Computed values

| crystal | symmetry | theory | remark | bulk modulus B [GPa] | experiment |
|---|---|---|---|---|---|
| Sc4AuZn3 | P4/mmm | PET-MAD-S 1.6 (machine-learned potential) | - | 82 | - |
| KTlTe2 | I4/mcm | PBEsol | - | 19 | - |
| Ta2Pb | I4/mmm | HSE06 | - | 165 | - |
| Sr2AlFeO6 | Fm-3m | PET-OMat-S (machine-learned potential) | not the ground state | 98 | - |
| LaCu2Si3 | P6/mmm | r²SCAN | - | 113 | - |
| Rb2GaF5 | P4/mmm | HISS | - | 25 | - |
| NaLiSn2Br6 | R3 | PBEsol | - | 18 | - |
| Pb2HfTiO6 | Imm2 | r²SCAN | - | 120 | - |
| CsRbMg3SiAs4 | P2 | PET-OMat-S (machine-learned potential) | - | 20 | - |
| CuHg2BSe4 | I-4 | MACE-MPA-0 (machine-learned potential) | - | 57 | - |
| Ba2Ag5YSe5S | Cm | PBEsol | - | 56 | - |
| Cd2Hg2ZnS5 | I-4m2 | PBEsol | - | 64 | - |
| Ga2AlN2As | Cm | PBEsol | - | 131 | - |
| TiNb2Ir9 | P-3m1 | PET-OMAD-S (machine-learned potential) | - | 294 | - |
| La3AuN3 | P4/mmm | PBEsol | - | 130 | - |
| Cu2Ag2In | Cm | PBEsol | - | 121 | - |
| NaCd2InS4 | I-42m | PET-MAD-S 1.6 (machine-learned potential) | - | 49 | - |
| TiBiSe2 | P-6m2 | PET-OMat-S (machine-learned potential) | - | 60 | - |
| Mo3S3Se2Te | P3m1 | GFN1-xTB (tight binding) | doubtful: it relaxed to a cell whose proportions differ from the given one's by over 8% | 55 | - |
| TlInPBi | Cc | MACE-MPA-0 (machine-learned potential) | - | 39 | - |
| LiYSTe | P3m1 | MACE-MPA-0 (machine-learned potential) | - | 37 | - |
| Co4SbAs3S4 | P1 | PET-OMat-S+D3(BJ) (machine-learned potential) | - | 143 | - |
| KGaGeS4 | I-4 | LDA | - | 27 | - |
| HfMoZrCN2 | Cmcm | PBEsol | - | 282 | - |
| ZnSiO3 (zinc metasilicate) | R-3c | PBEsol | - | 126 | ZnSiO3 (ilmenite): bulk modulus 216 GPa (K' assumed 4, static compression XRD) |
| Hg4MgZnSeTe5 | Cm | PBEsol | - | 43 | - |
| Pd2CuAl | I4/mmm | PBEsol | - | 183 | - |
| InGeS3 | P-31m | PET-MAD-S 1.6+D3(BJ) (machine-learned potential) | - | 57 | - |
| cinnabar-type mercury telluride | - | PBEsol | - | 32 | HgTe (F-43m): bulk modulus 42.2 GPa (quoted from Landolt-Börnstein) |
| TaAgZn2 | P4mm | PBEsol | - | 139 | - |
| LaPbO2Br | I4mm | PBEsol | - | 35 | - |
| InGa4AsSb4 | R3m | PBEsol | - | 51 | - |